Calculated properties

Compound	Space group	Case	Theory	Result	experiment
beta-InSe	-	manganese substitutional on indium, 1 in 16	HSE06+D3(BJ)	computed width of the largest electronic gap close to EF 0.682 eV; computed energy gap between occupied and unoccupied states 0.126 eV; total magnetic moment per cell 4 Bohr magnetons; max. atomic spin moment ms 4.337 Bohr magnetons	undoped InSe (P63/mmc): band gap 1.27 eV (300 K, optical absorption)
trigonal InZnVF6	No. 149	(11-20) surface, 8.0 Å film	HISS	computed E_gap 4.11 eV	-
monoclinic Mg2Y6C	No. 12	(110) surface, 11.4 Å film	r²SCAN	DOS within ~0.2 eV of EF 1.490 states/eV per atom	-
trigonal ordered Ba0.5Sr0.5ZnSi0.5Sn0.5	No. 156	(11-20) surface, 8.9 Å film	MACE-MPA-0 (machine-learned potential)	surface formation energy 0.67 J m-2	-
Mg2NiBr6	C2/m	sheet, 2 layers	LDA (VWN)	max. atomic spin moment ms 1.358 Bohr magnetons	-
hexagonal HfCu2Al	No. 194	tin substitutional on aluminum, 1 in 8	PET-MAD-S 1.6 (machine-learned potential)	substitution energy E_sub 0.52 eV	-
tetragonal Li2SnF6	No. 136	(001) surface, 9.2 Å film	r²SCAN	ionisation energy 9.20 eV	-
In5Se6	C2/m	Cd substituting for In (site 2 of 3), 1 in 15	HSE06	substitution energy E_sub -0.15 eV	-
Sr3Bi2	P-3m1	(11-20) surface, 14.1 Å film	PBEsol	electron affinity 3.15 eV	-
B2 W0.5Mo0.5	-	neutral tungsten vacancy, 32-atom cell	r2SCAN+SOC	DOS within ~0.4 eV of EF 0.515 states/eV per atom	-
Ca4AuSnN2	Amm2	(010) surface, 8.7 Å film	HSE06	workfunction 3.10 eV	-
trigonal Lu2O2Se	No. 164	(11-20) surface, 7.4 Å film	LDA	computed E_gap 1.74 eV	-